First-principles data

Task: estimate the PET-OMat-S (machine-learned potential) result for HfZr2WF12 (R-3m, rhombohedral) (under uniaxial strain of +1.5% in the [1-100] direction).
Answer: volume 19 Å³/atom

Q: What does GFN1-xTB (tight binding) give for InGaN2 (Cm, monoclinic)?
A: The volume is 15 Å³/atom.

Q: What does GGA-PBEsol give for Ti4CoAlN2 (P-6m2, hexagonal) (under uniaxial strain of +1.5% in the [0001] direction)?
A: The volume is 12 Å³/atom.

Q: What does MACE-MPA-0 (machine-learned potential) give for Ag2CuSn (Fm-3m)?
A: The volume is 18 Å³/atom.

Task: estimate the GGA-PBEsol result for Mg2ZnCdO4 (P-4m2, tetragonal).
Answer: volume 13 Å³/atom

Q: What does rev-vdW-DF2 give for Sn2TeS (P4/mmm, tetragonal)?
A: The volume is 30 Å³/atom.

Task: estimate the PET-OMat-S (machine-learned potential) result for Ag2Sb (P4/nmm, tetragonal).
Answer: volume 22 Å³/atom

Task: estimate the r²SCAN+rVV10 result for CoNiSi4 (R-3m, rhombohedral).
Answer: volume 13 Å³/atom

Task: estimate the GFN1-xTB (tight binding) result for WMoS4 (P-3m1, trigonal) (ε_biax = +1% in the (0001) plane) (remark: doubtful: it relaxed to a cell whose proportions differ from the given one's by over 8%).
Answer: volume 18 Å³/atom

Q: What does PW91 give for BiSb (R3m, rhombohedral)?
A: The volume is 34 Å³/atom.

Q: What does GGA-PBEsol give for CsK2 (P6_3/mmc, hexagonal) (ε_biax = -1% in the (0001) plane)?
A: The volume is 70 Å³/atom.

Task: estimate the r²SCAN result for Al2PAs (R3m, rhombohedral).
Answer: volume 22 Å³/atom

Q: What does DFT-LDA give for SnSiGe2 (P3m1, trigonal)?
A: The volume is 24 Å³/atom.

In the lab, SbAgO3 (Fd-3m) shows a volume of 13.44 Å³/atom (298 K, diffraction).
Task: estimate the MACE-MPA-0 (machine-learned potential) result for SbAgO3 (Fd-3m, cubic).
Answer: volume 14 Å³/atom

Q: What does rigid-ion Morse (force field) give for Ruddlesden-Popper Sr2SnO4 (I4/mmm, tetragonal) (ε_biax = +2% in the (100) plane)?
A: The volume is 15 Å³/atom.

Q: What does SevenNet-0+D3(BJ) (machine-learned potential) give for Ba4CaO5 (I4/mmm, tetragonal)?
A: The volume is 20 Å³/atom.